Simulation summary

ordered Sn<sub>0.5</sub>Ge<sub>0.5</sub>O<sub>2</sub> [Cmmm, #65], -1.5% uniaxial deformation along [001] by PBE -> volume 11.4 Å³/atom
AlCo [P-6m2], on the lattice of TiCo by LDA (VWN) -> net magnetic moment 0.31 μB/atom
Ti<sub>2</sub>AuCuSi<sub>4</sub> [P-4m2, #115], at a pressure of 5 GPa by PBE -> calculated band gap 0.00 eV
Ge<sub>2</sub>Bi<sub>2</sub>Te<sub>5</sub> [Cm, #8], (010)-plane biaxial strain: -1% by PET-OMAD-S (machine-learned potential) -> volume 30.7 Å³/atom
rocksalt NaI, at a pressure of 4 GPa by r2SCAN -> lattice constant a 6.118 Å, density 4.349 g/cm³, mean distance to the nearest neighbour 3.059 Å, shortest distance from Na to its first shell of neighbours 3.059 Å, longest distance from Na to its first shell of neighbours 3.059 Å, change in volume -14.53 %; vs measured: NaI (Fm-3m) at ambient pressure: density 3.67 g/cm³; NaI (rocksalt, Fm-3m) at ambient pressure: a = 6.473 Å (298 K)
Sc<sub>5</sub>AlN<sub>6</sub> [R32, #155] by WC -> mean electron effective mass 0.44 m_e
Pb<sub>2</sub>NbTiO<sub>6</sub> [P4/mmm, #123], +3% uniaxial deformation along [110] by MACE-MPA-0 (machine-learned potential) -> volume 13.4 Å³/atom
LuCo<sub>4</sub>B [P6/mmm, #191], FM by PBEsol -> volume 11.6 Å³/atom
AgS [F-43m, #216], with the lattice vectors of AgSe by PBE -> mean distance to the nearest neighbour 2.583 Å, mean distance from the S site to its 4 nearest neighbours 2.583 Å
ZrGeSi2O8 [C2] by rigid-ion Morse (force field) -> volume 16.1 Å³/atom
rocksalt ZrC [Fm-3m, #225] by rSCAN -> volume 13.0 Å³/atom; vs measured: volume 12.98 Å³/atom (298 K, diffraction)
ilmenite-type CaSnO<sub>3</sub>, at a pressure of 3 GPa by r2SCAN+D3(BJ) -> calculated smallest direct gap 4.202 eV
ordered PbZr<sub>0.5</sub>Ti<sub>0.5</sub>O<sub>3</sub> [I4mm, #107], (001)-plane biaxial strain: -0.8% by PBEsol -> hole mass (harmonic mean over directions) 0.492 m_e, energy relative to the unstrained cell 1.218 meV/atom, mean in-plane stress, positive in tension -1.728 GPa
HfTiZr2Se8 [I-42m] by PBE -> formation energy -1.01 eV/atom
Rh<sub>3</sub>Pt [Imm2, #44] by PBEsol -> formation energy 0.06 eV/atom
ordered SnGe<sub>0.5</sub>Si<sub>1.5</sub>N<sub>4</sub> [Pm, #6] by PBE -> shortest distance from N to its first shell of neighbours 1.712 Å, longest distance from N to its first shell of neighbours 2.069 Å